DFT results

Formula, Symmetry, System, Theory, Remark, Result, expt.
cadmoselite (cadmium(II) selenide), -, -, revPBE, -, calculated smallest direct gap 0.609 eV, "band gap 1.74 eV (α, 298 K)"
ordered HfGe0.5Si1.5, C2, using the Ti2GeSi3 cell parameters, DFT-PBE, -, density of states within about 0.2 eV of the Fermi level 0.274 states/eV per atom, -
stannic sulfide, I-42d, -, DFT-PBEsol, -, mean electron effective mass 0.29 m_e, -
NbSi4TaV2, Pmmm, -, DFT-PBEsol, -, density 7.192 g/cm³; mean distance to the nearest neighbour 2.506 Å; lattice constant a 3.352 Å; lattice constant b 4.437 Å; lattice constant c 7.575 Å; mean distance from the Nb site to its 12 nearest neighbours 2.743 Å, -
AlInAs2, P-3m1, -, GFN1-xTB (tight binding), -, volume 21.4 Å³/atom, -
NiSc, Pm-3m, +1.5% (001) biaxial strain, DFT (LDA), without LO-TO splitting, highest zone-center phonon frequency 192 cm-1, -
ordered Ga0.25Al0.75N, Pm, uniaxial strain ε = -1% along [100], DFT-PBE, -, lattice constant a 5.031 Å; lattice constant b 3.156 Å; lattice constant c 5.464 Å; density 3.956 g/cm³; mean distance to the nearest neighbour 1.905 Å; shortest distance from Al to its first shell of neighbours 1.887 Å, -
CrOCl, -, sheet, DFT-PBE, doubtful: it includes the strain energy of another functional's geometry, formation energy -1.60 eV/atom, -
ordered Sc0.5Al0.5N, P2/m, -, DFT-PBEsol, -, volume 9.8 Å³/atom, -
WZ aluminium arsenide, -, -, DFT (LDA), -, volume 22.3 Å³/atom, AlAs (F-43m): volume 22.67 Å³/atom (diffraction)
O6Pb2SnTi, Pmm2, +0.75% (001) biaxial strain, DFT-PBEsol, -, "hole mass (harmonic mean over directions) 0.582 m_e; energy relative to the unstrained cell 0.990 meV/atom; mean in-plane stress, positive in tension 1.800 GPa", -
elpasolite Cs2LiLaCl6, Fm-3m, on the lattice of Cs2LiYCl6, DFT-PBE, -, calculated band gap 4.66 eV, -
zinc aluminate spinel, -, -, DFT-r2SCAN, -, formation energy -2.95 eV/atom, "formation enthalpy -2071.1 kJ/mol (cubic, 298 K)"
4H-SiC, P63mc, -1.6% biaxial strain in the (0001) plane, DFT-PBE, -, static dielectric constant 10.4, "unstrained SiC (4H, P63mc): static permittivity 9.66 (300 K)"
Ga2V2O7, Fd-3m, -, PBE+U, -, lattice constant a 9.690 Å, -
Ga2LiNaSe4, C2221, -, HSE06@PBE, -, calculated smallest direct gap 2.821 eV, -
Cl6CuK2La, Fm-3m, -, DFT-PBEsol, -, lattice constant a 10.38 Å; density 2.931 g/cm³; mean distance to the nearest neighbour 2.731 Å; shortest distance from Cu to its first shell of neighbours 2.462 Å; longest distance from Cu to its first shell of neighbours 2.462 Å, -
C4Hf3Si2W3, P3m1, -, SevenNet-l3i5 (machine-learned potential), -, formation energy -0.39 eV/atom, -
NaHNb2O6, R3, -, SevenNet-l3i5 (machine-learned potential), -, volume 12.4 Å³/atom, -
ZrTiGeSi3, C2, -3% biaxial strain in the (001) plane, DFT-r2SCAN, -, calculated band gap 0.00 eV, -
Zn4S3Se, R3m, -, MS2, -, hole mass (harmonic mean over directions) 0.398 m_e, -
MgHF, F-43m, -, DFT-PBEsol, -, hole mass (harmonic mean over directions) 0.836 m_e, -
B3InN4, Pmm2, -, DFT (LDA), -, volume 10.7 Å³/atom, -
O6PbSrTi2, Fm-3m, -, DFT-PBEsol, -, formation energy -2.79 eV/atom, -